Formula, Space group, System, Functional, Remark, Result, measured
HfZrO4, P21/c, -, DFT (PBEsol), -, E_form -3.56 eV/atom, -
YGaSe3, P3m1, "sheet, 2 layers", DFT (r2SCAN), doubtful, vacuum work function 6.95 eV, -
B1 MgO, -, -, DFT-LDA, -, volume 9.0 Å³/atom, "volume 9.34 Å³/atom (296 K, diffraction)"
CsI, #225, "(110) facet, thickness t = 8.1 Å", PET-OMAD-S (machine-learned potential), -, surface energy σ 0.13 J/m^2, -
CsCl-type LiAg, -, "(110) facet, thickness t = 8.8 Å", PET-OMat-S (machine-learned potential), -, surface energy σ 0.59 J/m^2, -
ZrSi2, -, "(001) film, film thickness ~9 Å", DFT (PBEsol), -, average DOS within approximately ±0.2 eV of the Fermi level 0.380 states/eV per atom, -
Hf2PtNiGe2, R3m, -, DFT (PBEsol), -, E_form -0.87 eV/atom, -
KRbWCl6, #216, -, DFT-LDA, -, E_form -1.56 eV/atom, -
alpha-KHF2, I4/mcm, "Na substituting for K, 1 in 8", mBJ, -, calculated widest band gap in the vicinity of the Fermi level 11.60 eV; calculated energy separation between the highest filled and lowest empty states 11.60 eV, -
Sb3GaSe4Te2, -, sheet, r2SCAN+D3(BJ), doubtful, ionization energy 4.88 eV, -
AgBiPI, #160, "(11-20) facet, thickness t = 4.1 Å", MACE-MPA-0 (machine-learned potential), -, surface energy σ 0.10 J/m^2, -
Hf3SeS5, P31m, "sheet, 2 layers", PBE+D3(BJ), -, calculated minimum direct band gap 1.581 eV, "bulk Hf3SeS5 (alloy, P-3m1): band gap 1.73 eV (300 K, optical absorption edge)"
In2MnFeO6, #187, -, MACE-MPA-0 (machine-learned potential), not the ground state, isotropic shear modulus μ (Hill approximation) 58.16 GPa; aggregate Young's modulus Y (VRH) 154.4 GPa; c11 220.9 GPa; c12 139.4 GPa; c13 98.89 GPa; c33 226.1 GPa, -
SnGe6Si, #156, "neutral Sn vacancy, 32-atom supercell, elemental reference states", DFT-LDA, doubtful: it includes the strain energy of another functional's geometry, formation energy 1.89 eV, -
BiSbSe2S, #160, -, r2SCAN+D3(BJ), doubtful: it includes the strain energy of another functional's geometry, mixing energy relative to BiSbS3 and BiSbSe3 in the R3m structure 15.20 meV per atom, -
HgZn3S4, P-4m2, "Sb substituting for Hg, under +1.2% of biaxial strain in the (001) plane (on the ordered crystal's own axes), 1 in 4", DFT-LDA, "doubtful: the moment doesn't fit the electron count, so bands are partly filled on this k-mesh", net magnetic moment of the simulation cell (spin only) 0.745 μ_B; largest atomic spin magnetic moment 0.326 μ_B, -
GeP, #12, "sheet, 1-layer slab", PBEsol+D3(BJ), -, calculated electronic band gap 1.58 eV, bulk GeP (C2/m): band gap 0.9 eV
δ-HfN, -, "(110) facet, thickness t = 9.6 Å", DFT (PBE), -, nearest-neighbor distance averaged over all atoms 2.203 Å; film thickness t from the outermost nuclear positions 7.871 Å; minimum nearest-neighbour distance 2.145 Å, -
YSc2InN4, #139, "(100) facet, thickness t = 9.3 Å", DFT-LDA, -, conduction band minimum below the vacuum level 3.17 eV, -
InAl2N3, #8, "neutral Al vacancy (site 2 of 4), 36-site supercell", revTPSS, -, net magnetic moment of the simulation cell (spin only) 3 μ_B; largest atomic spin magnetic moment 0.457 μ_B, -
RhNiAs, P4/nmm, "neutral As-on-Rh antisite, 24-atom cell, from the pure elements", DFT-LDA, doubtful: it includes the strain energy of another functional's geometry, formation energy 2.69 eV, -
Co2NiSi6, #139, "(101) facet, thickness t = 14.8 Å", DFT (PBEsol), -, average DOS within approximately ±0.2 eV of the Fermi level 0.349 states/eV per atom, -
BeZn2SSe2, #156, "(11-20) facet, thickness t = 9.5 Å", DFT (r2SCAN), -, conduction band minimum below the vacuum level 3.22 eV, -
VNiSi, F-43m, "(110) surface, 3.8 Å film", DFT (PBEsol), -, surface energy σ 2.25 J/m^2, -